We ran r2SCAN meta-GGA on simple cubic Bi and found that its average volume per atom is 34.5 Å³ per atom. In experiments on Bi (R-3m), the volume is 35.07 Å³/atom (78 K, diffraction).
When LiBa4TaNb2O12 (I4/mmm) is calculated with MACE-MPA-0 (machine-learned potential), the average volume per atom is 14.5 Å³ per atom.
We ran GGA-PBEsol on ω-Mo and found that its average volume per atom is 15.6 Å³ per atom. As measured, Mo (Im-3m) has a volume of 15.58 Å³/atom (diffraction).
We ran MACE-MPA-0 (machine-learned potential) on Pt$_5$Ge (C2/m) and found that its average volume per atom is 15.7 Å³ per atom.
We ran GGA-PBEsol on BaCa3Te4 (Cmmm) and found that its average volume per atom is 33.9 Å³ per atom.
We ran GGA-PBEsol on YFe4Cu3O12 (Im-3) (spins parallel) and found that its average volume per atom is 9.0 Å³ per atom. As measured, YFe4Cu3O12 (Im-3) has a volume of 9.76 Å³/atom (300 K, diffraction).
We ran DFT-LDA on CdSn$_2$O$_2$Cl$_2$ (C2/m) and found that its average volume per atom is 19.4 Å³ per atom.
We ran r²SCAN+D3(BJ) on dimorphite (As$_4$S$_3$) (under an applied pressure of 1.5 GPa) and found that its average volume per atom is 23.9 Å³ per atom. Measurements on As4S3 (Pnma) at ambient pressure find a volume of 26.28 Å³/atom (diffraction).
When GeAsSe (Pnna) (+1.5% uniaxial strain parallel to [100]) is calculated with r²SCAN+D3(BJ), the average volume per atom is 25.7 Å³ per atom. Experiment gives unstrained GeAsSe (Pnna) a volume of 24.94 Å³/atom (diffraction).
When MgHg$_2$Zn$_2$Te$_5$ (R3m) (R3m site ordering, fraction of unlike pairs = 29%) is calculated with PET-OMat-S (machine-learned potential), the average volume per atom is 33.4 Å³ per atom.
When Au$_2$Pb$_5$ (R-3m) is calculated with EAM (force field), the average volume per atom is 30.0 Å³ per atom.
When Sr$_2$Cu$_3$O$_5$ (Immm) (ε$_{biax}$ = -2.25% in the (001) plane) is calculated with GGA-PBEsol, the average volume per atom is 11.9 Å³ per atom.
When ordered TaGa$_{0.75}$Al$_{0.25}$ (Pmm2) (+1.5% uniaxial strain parallel to [001]) is calculated with HSE06 hybrid DFT, the average volume per atom is 16.4 Å³ per atom.
We ran HSE06 hybrid DFT on HfZr$_2$Pt$_4$Sb$_4$ (I-42m) and found that its average volume per atom is 22.8 Å³ per atom.
When VAu$_4$ (C2/m) is calculated with r2SCAN meta-GGA, the average volume per atom is 17.0 Å³ per atom.
When Ta$_2$CrMo (P4/mmm) is calculated with GGA-PBEsol, the average volume per atom is 15.4 Å³ per atom.
We ran HSE06 hybrid DFT on Li$_3$NbS$_2$Se$_2$ (Cmm2) (ε$_{biax}$ = +1.6% in the (100) plane) and found that its average volume per atom is 30.1 Å³ per atom.
When wadsleyite (Mg$_2$SiO$_4$) (Imma) (under an applied pressure of 10 GPa) is calculated with CHGNet 0.3.0+D3(BJ) (machine-learned potential), the average volume per atom is 9.1 Å³ per atom. Measurements on Mg2SiO4 (Imma) at ambient pressure find a volume of 9.61 Å³/atom (diffraction).
We ran PET-OMat-S (machine-learned potential) on ordered Ta$_{2.75}$Nb$_{0.25}$Cr (Pm-3m) (+2% uniaxial strain parallel to [111]) and found that its average volume per atom is 16.7 Å³ per atom.
We ran GGA-PBEsol on Sc$_3$IrO (R-3c) and found that its average volume per atom is 15.7 Å³ per atom.
We ran r²SCAN-L on CoMoAs$_2$ (P6$_3$/mmc) and found that its average volume per atom is 15.1 Å³ per atom.
We ran r²SCAN-L on Hf$_3$Nb$_3$Ir$_2$ (Pmm2) and found that its average volume per atom is 18.1 Å³ per atom.
We ran r2SCAN meta-GGA on Bi2InS4I (C2/m) (-1.5% biaxial strain in the (001) plane) and found that its average volume per atom is 27.2 Å³ per atom.
We ran HSE06 hybrid DFT on K$_2$SrCd$_2$Te$_4$ (C2/m) (ε$_{biax}$ = -2.4% in the (010) plane) and found that its average volume per atom is 35.7 Å³ per atom.
We ran r2SCAN meta-GGA on Gd2Ni8SnGe (Immm) and found that its average volume per atom is 14.5 Å³ per atom.
We ran r²SCAN+rVV10 on SnTiMoSe6 (P3m1) and found that its average volume per atom is 22.9 Å³ per atom.
We ran r2SCAN meta-GGA on Ba$_2$IrCuAl$_4$ (Amm2) (ε$_{biax}$ = +2.4% in the (100) plane) and found that its average volume per atom is 24.7 Å³ per atom.
We ran r2SCAN meta-GGA on In2Ga4AsPSb4 (Cm) and found that its average volume per atom is 28.5 Å³ per atom.
When Ta$_3$W$_6$Mo$_2$ (C2/m) is calculated with PET-OMat-S (machine-learned potential), the average volume per atom is 16.6 Å³ per atom.
We ran PET-MAD-S 1.6+D3(BJ) (machine-learned potential) on Ba$_3$Sc$_2$Bi$_4$ (C2/m) (ε$_{biax}$ = -0.75% in the (100) plane) and found that its average volume per atom is 38.5 Å³ per atom.
We ran GGA-PBEsol on MnPtTe (R3m) and found that its average volume per atom is 20.2 Å³ per atom.
When Cs2InBiI6 (R3) is calculated with PET-MAD-S 1.6 (machine-learned potential) (remark: doubtful), the average volume per atom is 48.9 Å³ per atom.